We ran PET-OMAD-S (machine-learned potential) on CaNb2Ir2 in I4/mmm and found that its bulk modulus K is 152 GPa.
When a (11-20)-oriented surface of In₃GaPSb₃ in No. 160 (6.6 Å film) is calculated with HSE06, the CBM depth below vacuum is 4.30 eV.
When La₂Ni₂Ga in No. 15 is calculated with EV93, the density of states within about 0.2 eV of the Fermi energy is 0.718 states/eV per atom.
We ran WC on Ag replacing Pt in PtAu₂Cu₄ in No. 139 (1 in 4) and found that its density of states within about 0.4 eV of the Fermi energy is 0.313 states/eV per atom.
We ran HSE03 on the (10-10) surface of Pd6Ge2Sb in P-62m (12.3 Å film) and found that its calculated bandgap is 0.00 eV.
We ran HSE06 on a (11-20)-oriented surface of ordered Mg₀.₂Cd₀.₈S in No. 160 (6.2 Å film) and found that its E_surf is 0.47 J/m^2.
We ran r2SCAN on a (001)-oriented surface of ordered Mg₀.₅Hg₀.₅O in No. 15 (5.3 Å film) and found that its E_surf is 0.41 J/m^2.
When Mo replacing W (15-fold site) in W₃CoB₃ in No. 63 (1 in 18) is calculated with PBEsol, the ΔE_sub is -0.19 eV.
When Bi replacing Sn (site 1 of 2) in ordered Sn₀.₂Ge₀.₈ in No. 8 (1 in 6) is calculated with r2SCAN, the cell length a is 13.77 Å, the lattice parameter b is 4.165 Å, the unit-cell parameter c is 10.22 Å, the average nearest-neighbor distance at the 4-coordinate dopant site is 2.750 Å and the relative change in volume per atom is 1.717 %.
When a (001) thin film of ZrPdIn₂ (about 10 Å thick (on the ordered crystal's own axes), with Tl for the outermost In) is calculated with r2SCAN, the density of states within about 0.2 eV of the Fermi energy is 0.530 states/eV per atom.
We ran PBEsol on Y₂PdGa in No. 123 and found that its density of states within about 0.2 eV of the Fermi energy is 0.535 states/eV per atom, its Fermi velocity averaged over the Fermi surface is 4.233 10⁵ m/s, its VRH shear modulus G is 33.35 GPa, its E_Hill is 88.33 GPa, its C11 is 125.2 GPa and its C12 is 62.95 GPa.
When the (110) surface of RuIrCu in P4/nmm (7.6 Å film) is calculated with r2SCAN+D3(BJ)-ATM, the E_vac − E_F is 5.05 eV.
We ran HSE06 on WCoGe in No. 62 and found that its formation energy from the elements is 0.20 eV atom⁻¹.
We ran PBEsol on La3YO6 in Cm and found that its electron band mass is 1.24 m₀.
When alpha-cristobalite GeO₂ in No. 92 is calculated with PET-OMat-S (machine-learned potential), the volume per atom is 15.8 Å3/atom. As measured, GeO2 (P42/mnm) has a volume of 9.26 Å³/atom (diffraction).
When a (10-11)-oriented surface of Sr₃Bi₂ in No. 167 (10.4 Å film) is calculated with PBEsol, the E_vac − E_VBM is 3.42 eV.
When a (100)-oriented surface of ordered Hg₀.₂Zn₀.₈Te in No. 44 (4.3 Å film) is calculated with HSE03, the E_vac − E_VBM is 5.73 eV.
We ran LDA on a (010)-oriented surface of LiC₂HO₂ in No. 2 (9.4 Å film) and found that its CBM depth below vacuum is 3.48 eV.
We ran r2SCAN on CuSiP₂ in No. 122 and found that its volume per atom is 17.7 Å3/atom.
We ran TASK on NiS₆F₂ in No. 12 (remark: not the ground state) and found that its net magnetic moment μ is 0.22 μB/atom.
We ran LDA on the (110) surface of ZrIrPdAl in F-43m (4.5 Å film) (remark: doubtful) and found that its E_vac − E_F is 4.16 eV.
We ran PBEsol on Au replacing Mg in MgScZnIn in No. 216 (1 in 8) and found that its density of states within about 0.4 eV of the Fermi energy is 0.376 states/eV per atom.
When Co₄AgSe₈ in No. 119 is calculated with PBEsol, the density of states within about 0.4 eV of the Fermi energy is 0.573 states/eV per atom.
We ran PBEsol+DMFT on a neutral C antisite on the Ga site in YFe₂Ga₂C in No. 123 (24-atom cell) and found that its largest long-lived d-shell local moment in the paramagnetic state is 0.678 μB and its max. d-shell μ_inst is 1.836 μB.
We ran MACE-MPA-0+D3(BJ) (machine-learned potential) on Y replacing Ba (7-fold site) in orthorhombic Ba₂SiO₄ (1 in 8) and found that its ΔE_sub is -0.40 eV.
When a neutral Pd-on-Ni antisite in IrPdNi2Si2 in P4mm (24-atom cell) is calculated with HSE06, the density of states within about 0.4 eV of the Fermi energy is 0.260 states/eV per atom.
When Au₆InSn₃ in No. 36 is calculated with optPBE-vdW, the calculated bandgap is 0.00 eV.
We ran HSE06 on a neutral Zn antisite on the Cd site (site 1 of 3) in MgCd₃Zn₂Se₆ in No. 156 (48-atom cell) and found that its calculated largest energy gap near the Fermi level is 1.791 eV and its calculated ε(lowest unoccupied) − ε(highest occupied) is 1.791 eV.
When Sc₂Pd₂Ge₃ in No. 63 is calculated with PBEsol (remark: without LO-TO splitting), the highest-frequency Γ mode without LO–TO splitting is 299 cm⁻¹.
When Ge substituting for Bi (site 2 of 5) in Bi5SbS4Te5 in Cm (10% Ge) is calculated with HSE06+D3(BJ), the calculated largest energy gap near the Fermi level is 0.586 eV and the calculated ε(lowest unoccupied) − ε(highest occupied) is 0.000 eV.
When a neutral Ga vacancy (site 2 of 2) in Sc₂Ga₃AlN₆ in No. 10 (24-atom cell) is calculated with B1WC (remark: doubtful: the moment doesn't fit the electron count, so bands are partly filled on this k-mesh), the calculated largest energy gap near the Fermi level is 1.789 eV, the calculated ε(lowest unoccupied) − ε(highest occupied) is 0.000 eV, the total magnetization of the cell is 2.25 μB and the largest atomic spin magnetic moment is 0.271 μB.
We ran HISS on HoNi₄Au in No. 216 and found that its density of states within about 0.4 eV of the Fermi energy is 0.334 states/eV per atom, its electron spin polarization in an energy window around E_F is -45.29 % and its largest atomic spin magnetic moment is 3.854 μB.